First-principles data

- HfSiO4 (I-4m2, No. 119), +1.5% biaxial strain in (001), no Poisson relaxation: GW (G0W0 from PBE) calculated direct gap Eg,dir 6.268 eV
- wurtzite CdSe (P6_3mc, No. 186): LDA calculated direct gap Eg,dir 0.393 eV; vs lab value: band gap = 1.7 eV (300 K)
- ZrSiO4 (Cmmm): GW (G0W0 from LDA) calculated direct gap Eg,dir 3.449 eV
- AuAgI2 (R3m): HSE06 calculated direct gap Eg,dir 1.306 eV
- willemite-II Si3N4: LDA calculated direct gap Eg,dir 4.075 eV; vs lab value: Si3N4 (cubic spinel, Fd-3m): band gap = 4.8 eV (powder, soft X-ray absorption and emission spectroscopy)
- SnGeO2 (P4/nmm), +1.5% biaxial strain in the (001) plane: vdW-DF-cx calculated direct gap Eg,dir 1.789 eV
- CaPbSn2O6 (Pmm2, No. 25): B3LYP calculated direct gap Eg,dir 3.817 eV
- InGaAlAs3 (P3m1, No. 156): PBE0 calculated direct gap Eg,dir 1.312 eV
- H2GeMoO6 (R-3), on the lattice of H2SnMoO6: GW (G0W0 from PBE) calculated direct gap Eg,dir 2.368 eV
- B2 CsH: WC+SOC calculated direct gap Eg,dir 2.605 eV; vs lab value: CsH (Fm-3m): band gap = 4.4 eV (at zero pressure)
- ScGaN2 (R-3m, No. 166): GW (G0W0 from PBE) calculated direct gap Eg,dir 3.707 eV
- BaSrHfPbO6 (Pmm2, No. 25): vdW-DF2 calculated direct gap Eg,dir 0.761 eV